DFT results

- C4H6N2S3 in P21/c, #14: mBEEF (remark: doubtful) directionally averaged hole effective mass (harmonic mean) 5.253 m0
- CsZnP in P-6m2, -1.6% uniaxial strain along [1-100]: vdW-DF2 electron effective mass 0.09 m0
- LiMgPdSn in F-43m, #216: rev-vdW-DF2 average DOS within approximately ±0.4 eV of the Fermi level 0.291 states/eV per atom
- C10H10Br2N2Pd in C2/m: DFT-HSE06 calculated minimum direct band gap 3.614 eV
- C3H3BrO2 in Cmc21, #36, at 3 GPa: HSE06+BSE binding energy Eb of the lowest-energy direct exciton 1.636 eV, lowest dipole-allowed exciton energy 3.219 eV, lowest photon energy hν with α ≥ 10 μm⁻¹ 3.081 eV
- MgCdHg2S4 in R3m, #160: DFT-HSE06 formation enthalpy -0.67 eV atom⁻¹
- Ag2InGaO4 in P312: WC average volume per atom 13.3 Å³ per atom
- InGaS3 in Cmc21, #36, +1.2% biaxial strain in the (010) plane: HSE06+D3(BJ) calculated E_gap 2.64 eV [experimental value: unstrained InGaS3 (P61): band gap 2.73 eV (imaging spectroscopic ellipsometry)]
- OsRuRh8 in P2/m: DFT-r2SCAN average DOS within approximately ±0.2 eV of the Fermi level 1.136 states/eV per atom
- Mg6TiO8 in Fm-3m, #225, +2% uniaxial strain along [001]: DFT (LDA) average volume per atom 9.7 Å³ per atom
- CaAs2O4 in I4/mmm, #139: TASK calculated E_gap 1.99 eV
- Mg3HgZnSe5 in R3m, #160: PET-MAD-S 1.6 (machine-learned potential) Hill shear modulus 17.75 GPa, Young's modulus E in the Hill approximation 47.52 GPa, C11 76.60 GPa, C12 35.96 GPa, C13 32.91 GPa, C33 84.03 GPa
- LiAgCu4Ga2S8 in Amm2, #38: DFT-PBEsol average DOS within approximately ±0.4 eV of the Fermi level 0.623 states/eV per atom
- Sr2TeSe2 in I4/mmm, at 3 GPa: DFT-HSE06 calculated E_gap 1.56 eV
- NbNiAs in P-62m, #189: PBEsol+DMFT largest local d moment surviving at long times in the paramagnet 0.161 μB, maximum short-time (τ = 0) d-shell moment 1.739 μB, m*/m_band 1.187
- K2CaPbI6 in Fm-3m, #225, on the lattice of K2CaPbBr6: DFT-r2SCAN electron effective mass 0.31 m0